vdW-DF-C09 predicts that a freestanding sheet of ordered GaSe0.5S0.5 (space group R3m, #160) (number of layers: 2) has a theoretical band gap of 1.86 eV.

HSE06 gives the (11-20) surface of YScAu2Ga2 (space group P-3m1) (4.4 Å film) a theoretical band gap of 0.00 eV.

When bulk Al2Ru (Fddd) is measured, the band gap is 0.3 eV (polycrystal, 95% dense, Arrhenius fit of resistivity above 500 K). r²SCAN predicts that a (001) slab of Al2Ru (space group I4/mmm, #139) (d_slab = 4.2 Å) has a theoretical band gap of 0.00 eV.

r2SCAN+rVV10 gives a freestanding sheet of CuFeO (space group P4/nmm, #129) (number of layers: 1) (remark: not the ground state) a theoretical band gap of 0.00 eV.

PBEsol gives strontium arsenide (Sr3As2) (space group P-3m1, #164) a theoretical band gap of 0.56 eV.

r²SCAN predicts that Co2Ir2NbTi (space group Amm2, #38) has a theoretical band gap of 0.00 eV.

As measured, bulk NbRh (L1_0, P4/mmm) has a band gap of 0 eV (a metal, no gap). PBEsol gives a (101) slab of NbRh (space group P4/mmm, #123) (d_slab = 11.4 Å) a theoretical band gap of 0.00 eV.

optB88-vdW predicts that a (11-20) slab of PbSe2Sn (space group R-3m, #166) (d_slab = 8.5 Å) has a theoretical band gap of 0.77 eV.

HSE06 predicts that a (0001) slab of Ir2RhSc4 (space group R-3m, #166) (d_slab = 21.9 Å) has a theoretical band gap of 0.00 eV.

r2SCAN+SOC predicts that a (110) slab of HfMoNb2 (space group P4/mmm, #123) (d_slab = 4.6 Å) has a theoretical band gap of 0.00 eV.

PBEsol predicts that a (001) slab of AsLaP (space group P21/c, #14) (d_slab = 10.1 Å) has a theoretical band gap of 0.00 eV.

HSE06 gives a (100) slab of F5KNaNbO (space group P4/nmm, #129) (d_slab = 6.0 Å) a theoretical band gap of 6.68 eV.

PBEsol gives a (001) slab of B3Fe4 (space group C2/c, #15) (d_slab = 11.1 Å) a theoretical band gap of 0.00 eV.

HISS predicts that a (11-20) slab of BiCsGaH (space group P3m1, #156) (d_slab = 11.3 Å) has a theoretical band gap of 1.81 eV.

HSE06 gives Ti4CoBi2 (space group I4/mcm) a theoretical band gap of 0.00 eV.

HSEsol gives a freestanding sheet of PS3Sn (space group R-3, #148) (number of layers: 3) a theoretical band gap of 2.10 eV.

In the lab, bulk Zr2Si (tetragonal, I4/mcm) shows a band gap of 0 eV (metallic, no gap). HSEsol predicts that a (10-10) slab of dizirconium silicide (Zr2Si) (space group P-62m, #189) (d_slab = 19.0 Å) has a theoretical band gap of 0.00 eV.

GW (G0W0@PBEsol) predicts that a (100) slab of PbSe5Sr4 (space group I4/m, #87) (d_slab = 4.9 Å) has a theoretical band gap of 2.17 eV.

HSE06 predicts that the (110) surface of In2BiTe (space group Cmcm) (9.1 Å film) has a theoretical band gap of 0.00 eV.

r²SCAN gives the (100) surface of NbZnGa (space group P4/nmm) (9.2 Å film) a theoretical band gap of 0.00 eV.

HSE12s+SOC predicts that the (100) surface of Ba2GaSnAs (space group P21/m) (22.6 Å film) has a theoretical band gap of 0.19 eV.

PBEsol+DMFT predicts that Pt12CoNi2 (space group I4/m) has a theoretical band gap of 0.00 eV.

HSE06 predicts that the (10-10) surface of Ti6CuGa2 (space group P-62m) (18.8 Å film) has a theoretical band gap of 0.00 eV.

HSE06 predicts that a (010) slab of Cl4HgIn2Pb (space group C2/m, #12) (d_slab = 4.3 Å) has a theoretical band gap of 3.57 eV.